Simulation summary

## Zn2MgSeTe2 in I-4m2, no. 119
HSE12 results
average volume per atom: 28.3 Å³ per atom

## Sc3Ga2N5 in R-3m
PET-OMAD-S (machine-learned potential) results
average volume per atom: 10.4 Å³ per atom

## Ga3InNAs3 in Pm, no. 6
HSE06 results
remark: without LO-TO splitting
top zone-centre optical mode: 557 cm-1

## CoRuVSi3 in R3m, no. 160, +1% (0001) biaxial strain
N12 results
density of states within about 0.2 eV of the Fermi energy: 0.872 states/eV per atom
elastic strain energy: 2.539 meV atom⁻¹
average in-plane stress (tensile positive): 2.416 GPa

## InMg3Ni2Rh2 in Fmmm, no. 69
PBEsol results
lowest zone-center optical phonon frequency (negative if imaginary): 68.92 cm-1

## TiSnS2Se2 in P3m1, no. 156, under an applied pressure of 6 GPa
HSE06 results
calculated direct band gap: 0.645 eV

## infinite-layer SrCuO2 in P4/mmm
HSEsol results
average volume per atom: 12.8 Å³ per atom

## Cd4SSe3 in R3m, no. 160, -1% (0001) biaxial strain
Stillinger-Weber (force field) results
lowest zone-center optical phonon frequency (negative if imaginary): 51.73 cm-1

## Mg2GeSe4 in I-42m, no. 121
PBEsol+D3 results
remark: doubtful: it relaxed to a cell whose proportions differ from the given one's by over 8%
formation energy per atom: -0.80 eV/atom

## Rb2SiH6 in Fm-3m, no. 225
PBEsol results
formation energy per atom: -0.22 eV/atom

## RbCdBiF6 in P312
HSE06+BSE results
ground-state direct-exciton binding energy: 1.966 eV
excitation energy of the lowest-lying bright excitonic state: 4.149 eV
index of refraction at 589 nm (excitons included): 1.681

## Zn5Sr in P6/mmm, no. 191, at the lattice parameters of SrPt5
PBEsol results
calculated VBM–CBM gap: 0.00 eV

## PbTe2 in Pnnm, no. 58
HSE06 results
calculated VBM–CBM gap: 0.78 eV

## RuO2 in P42/mnm, no. 136
HSE06 results
density of states within about 0.2 eV of the Fermi energy: 0.190 states/eV per atom

## NiSc in Pm-3m, no. 221
r2SCAN results
average volume per atom: 15.6 Å³ per atom
lab value: volume 15.94 Å³/atom (diffraction)

## ZnCdSeTe in Pmm2, no. 25
r2SCAN results
average volume per atom: 28.6 Å³ per atom

## Zn2SrRbKSe4 in Cm, no. 8
r2SCAN+D4 results
m_h* (harmonic average over directions): 0.816 m₀

## Cu3V in I4/mmm, no. 139, at the lattice parameters of VNi3
BLYP results
density of states within about 0.2 eV of the Fermi energy: 1.080 states/eV per atom
⟨v_F⟩: 1.896 10⁵ m/s
electron spin polarization in an energy window around E_F: 44.63 %
maximum local spin moment: 1.428 Bohr magnetons

## Mg3BN3 in P63/m, no. 176, under an applied pressure of 6 GPa
r2SCAN results
ΔV/V: -3.753 %

## InCuTi2 in P4/mmm, no. 123
PBEsol results
lowest zone-center optical phonon frequency (negative if imaginary): 104.3 cm-1

## B2 PdAl in Pm-3m, -1.2% biaxial strain in the (001) plane
r2SCAN results
remark: doubtful: the k-mesh, or the interpolation on it, may be too coarse
elastic strain energy: 0.673 meV atom⁻¹
average in-plane stress (tensile positive): -1.250 GPa

## LaKSeTe in R3m, no. 160
PET-OMAD-S (machine-learned potential) results
remark: without LO-TO splitting
top zone-centre optical mode: 144 cm-1

## infinite-layer CuCaO2, +2% [100] uniaxial strain
rev-vdW-DF2 results
remark: without LO-TO splitting
top zone-centre optical mode: 618 cm-1
lab value: CuCaO2 (infinite-layer, P4/mmm): highest zone-centre phonon 573 cm⁻¹ (film, 300 K, infrared reflectivity)

## AlPd2Nb in P4/mmm, no. 123
PBEsol results
bulk modulus B_0: 195 GPa

## Sr2BaO3 in Immm, no. 71
Hartree-Fock+SOC results
G_VRH: 50.02 GPa
VRH Young's modulus: 125.2 GPa
polycrystalline Poisson's ratio ν (Hill average): 0.251
speed of sound (longitudinal, polycrystalline): 5.401 km s⁻¹
isotropic aggregate V_S: 3.113 km s⁻¹

## Ga4PBiSb2 in Pmm2, no. 25
HSE06 results
average volume per atom: 27.2 Å³ per atom

## GaTlSe2 in Pmn21, no. 31
PBEsol results
average lattice thermal conductivity at 300 K: 1.191 W/(m K)
lattice thermal conductivity (κ_xx + κ_yy + κ_zz)/3 at 300 K with one isotope per element: 1.197 W/(m K)

## Cd4HgSTe4 in R3m, no. 160, -0.8% (0001) biaxial strain
MACE-MPA-0 (machine-learned potential) results
elastic strain energy: 0.936 meV atom⁻¹
average in-plane stress (tensile positive): -0.546 GPa

## 211 MAX phase AlTa2C, -3% (11-20) biaxial strain
PBEsol results
calculated VBM–CBM gap: 0.00 eV
lab value: unstrained AlTa2C (211 MAX phase, P63/mmc): band gap 0 eV (a metal, no gap)

## ScAgS2 in P3m1
r2SCAN results
lowest zone-center optical phonon frequency (negative if imaginary): 46.14 cm-1

## Ru3Hf2Zr in P4/mmm, no. 123
PET-MAD-S 1.6 (machine-learned potential) results
G_VRH: 74.62 GPa
VRH Young's modulus: 190.0 GPa
stiffness matrix element C11: 292.9 GPa
stiffness matrix element C12: 62.96 GPa
stiffness matrix element C13: 63.19 GPa
stiffness matrix element C33: 289.9 GPa

## CuPS3 in P42/mnm, no. 136
r2SCAN results
remark: without LO-TO splitting
top zone-centre optical mode: 572 cm-1